Computed values

Task: estimate the DFT-PBEsol result for ZrHfCN (P4/mmm).
Answer: bulk modulus K 264 GPa

Q: What does PET-OMat-S (machine-learned potential) give for Sn2Sc2Se5 (Cm)?
A: The bulk modulus K is 41 GPa.

Task: estimate the SevenNet-0 (machine-learned potential) result for WTiO4 (Cmmm) (remark: doubtful: it relaxed to a cell whose proportions differ from the given one's by over 8%).
Answer: bulk modulus K 214 GPa

Q: What does GFN1-xTB (tight binding) give for Ga2Al2SbPAs2 (Aem2)?
A: The bulk modulus K is 64 GPa.

Q: What does DFT-r2SCAN give for HfMoN2 (P4/mmm) (using the TiMoN2 cell parameters)?
A: The bulk modulus K is 466 GPa.

Task: estimate the MACE-MPA-0 (machine-learned potential) result for Mn2TiMoO7 (Cm).
Answer: bulk modulus K 104 GPa

Q: What does SevenNet-0 (machine-learned potential) give for PbRuO3 (Pm-3m)?
A: The bulk modulus K is 169 GPa.
Measurements on PbRuO3 (orthorhombic perovskite Pbnm, Pnma) find a bulk modulus of 189.8 GPa (powder, 300 K, synchrotron XRD in diamond anvil cell).

Q: What does PET-OMAD-S (machine-learned potential) give for Al3PAs2 (Cm)?
A: The bulk modulus K is 72 GPa.

Q: What does DFT-PBE give for Ti3Pd (Pm-3m)?
A: The bulk modulus K is 131 GPa.

Q: What does PET-OMAD-S (machine-learned potential) give for Pt4Zn3Ga3 (P2/m)?
A: The bulk modulus K is 144 GPa.

Task: estimate the MACE-MPA-0 (machine-learned potential) result for Ba2LaTi3O8 (P4/mmm).
Answer: bulk modulus K 140 GPa

Task: estimate the r2SCAN+D3(BJ)-ATM result for MoSSe (P-6m2).
Answer: bulk modulus K 51 GPa

Q: What does DFT-PBE give for CuAu-ordered GaAlN2?
A: The bulk modulus K is 183 GPa.

Task: estimate the rigid-ion Morse (force field) result for stishovite (SiO2).
Answer: bulk modulus K 297 GPa
Experimentally, SiO2 (P42/mnm) has a bulk modulus of 288 GPa (stishovite, high-pressure X-ray diffraction).

Q: What does PET-OMat-S+D3(BJ) (machine-learned potential) give for K2NiCl4 (P4/mmm)?
A: The bulk modulus K is 16 GPa.

Q: What does SevenNet-l3i5 (machine-learned potential) give for MgScGaO4 (R3m)?
A: The bulk modulus K is 151 GPa.

Task: estimate the PET-MAD-S 1.6 (machine-learned potential) result for TiWAlC (P-6m2) (P-6m2 ordering, 0% unlike pairs).
Answer: bulk modulus K 159 GPa

Q: What does DFT-r2SCAN give for zinc-blende BeSe?
A: The bulk modulus K is 80 GPa.
Measurements on it find a bulk modulus of 92.2 GPa.

Q: What does MACE-MPA-0 (machine-learned potential) give for CuZnO2 (P3m1)?
A: The bulk modulus K is 127 GPa.

Q: What does PET-MAD-S 1.6 (machine-learned potential) give for HfSi3C2Ge2 (Cm)?
A: The bulk modulus K is 125 GPa.

Task: estimate the PET-OMat-S (machine-learned potential) result for Li4Cr3NiO8 (R-3m) (remark: not the ground state).
Answer: bulk modulus K 122 GPa

Task: estimate the DFT-PBE result for PdRu (P4/mmm) (using the NiRu cell parameters).
Answer: bulk modulus K 492 GPa

Task: estimate the DFT-PBE result for HgZn2STe2 (P3m1).
Answer: bulk modulus K 43 GPa

Q: What does DFT (LDA) give for pyrite-type RuS2 (Pa-3)?
A: The bulk modulus K is 204 GPa.